Crystal & Space group & Method & Volume [Å³ per atom] & experiment \\
\hline
ZrNCl & R-3m & LDA & 16.4 & volume = 17.29 Å³/atom (diffraction) \\
MgO2Zn & Pmc21, No. 26 & MACE-MPA-0 (machine-learned potential) & 12.2 & - \\
AlInN2 & P3m1, No. 156 & PET-OMAD-S (machine-learned potential) & 12.9 & - \\
Cd3Hg2Te5 & I-4m2, No. 119 & PET-MAD-S 1.6 (machine-learned potential) & 35.3 & - \\
zirconium tetrachloride (ZrCl4) & P2/c, No. 13 & LDA & 24.6 & volume = 27.82 Å³/atom (diffraction) \\
fcc iridium & - & MEAM (force field) & 14.2 & volume = 14.15 Å³/atom (diffraction) \\
As3BGa2 & Imm2, No. 44 & PET-OMat-S (machine-learned potential) & 20.1 & - \\
GePdPtSi & P21/m, No. 11 & PET-OMat-S (machine-learned potential) & 16.0 & - \\
CoFe & Cmmm, No. 65 & PET-OMat-S (machine-learned potential) & 11.4 & CoFe (Pm-3m): volume = 11.66 Å³/atom (diffraction) \\
As4ScTh3 & Pm-3m, No. 221 & PET-MAD-S 1.6 (machine-learned potential) & 25.9 & - \\
CaMgGe2Si2 & R3m & PBEsol & 21.0 & - \\
Cu6SiSn & Pmm2, No. 25 & PBE & 13.4 & - \\
cubic perovskite CsCdBr3 & Pm-3m & MACE-MPA-0 (machine-learned potential) & 36.0 & volume = 30.28 Å³/atom (diffraction) \\
Ag2Sc & I4/mmm, No. 139 & PET-OMat-S (machine-learned potential) & 19.0 & - \\
Cs4WSeO6 & P3 & PET-OMat-S+D3(BJ) (machine-learned potential) & 27.1 & - \\
CsF6KPd & F-43m, No. 216 & PBEsol & 18.2 & - \\